PET-OMat-S (machine-learned potential) run on Cd2SnSe2Te in P3m1, external pressure of 6 GPa finished: mean atomic volume = 24 Å3/atom
MACE-MPA-0 (machine-learned potential) run on Pt3Fe in C2/m finished: mean atomic volume = 15 Å3/atom; vs observed: Pt3Fe (Pm-3m): volume = 14.42 Å³/atom (diffraction)
SevenNet-0 (machine-learned potential) run on YInN2 in P4/mmm finished: mean atomic volume = 14 Å3/atom
SevenNet-l3i5 (machine-learned potential) run on TaSiC2 in P3m1, -1.2% axial strain in the [0001] direction finished: mean atomic volume = 12 Å3/atom
GGA-PBE run on K5SrCaP3 in I-4m2 finished: mean atomic volume = 33 Å3/atom
GGA-PBE run on TiBiAl2O6 in R3 finished: mean atomic volume = 11 Å3/atom
PET-OMAD-S (machine-learned potential) run on WTeO6 in P21/c finished: mean atomic volume = 13 Å3/atom
GGA-PBEsol run on zirconium silicate in C2 (remark: doubtful) finished: mean atomic volume = 23 Å3/atom; vs observed: ZrSiO4 (I41/amd): volume = 10.86 Å³/atom (diffraction)
SevenNet-0+D3(BJ) (machine-learned potential) run on Janus SnSSe, (0001)-plane biaxial strain: -1.2% finished: mean atomic volume = 23 Å3/atom
MACE-MPA-0 (machine-learned potential) run on CaCdAsCl in P-6m2 finished: mean atomic volume = 29 Å3/atom
SevenNet-l3i5+D3(BJ) (machine-learned potential) run on lead scandium antimonate in Amm2 finished: mean atomic volume = 14 Å3/atom
GGA-PBEsol run on calcio-olivine (dicalcium silicate) finished: mean atomic volume = 14 Å3/atom; vs observed: volume = 13.72 Å³/atom (diffraction)
SevenNet-l3i5+D3(BJ) (machine-learned potential) run on bismuth oxyfluoride in R-3m finished: mean atomic volume = 15 Å3/atom; vs observed: BiOF (P4/nmm): volume = 14.57 Å³/atom (diffraction)
GGA-PBE run on ZrZn3 in Pm-3m finished: mean atomic volume = 17 Å3/atom
SevenNet-0 (machine-learned potential) run on SrPb3 in Pm-3m, (001)-plane biaxial strain: -1% finished: mean atomic volume = 32 Å3/atom; vs observed: unstrained SrPb3 (P4/mmm): volume = 30.84 Å³/atom (diffraction)
SevenNet-0 (machine-learned potential) run on Ca3GeP in Pm-3m finished: mean atomic volume = 31 Å3/atom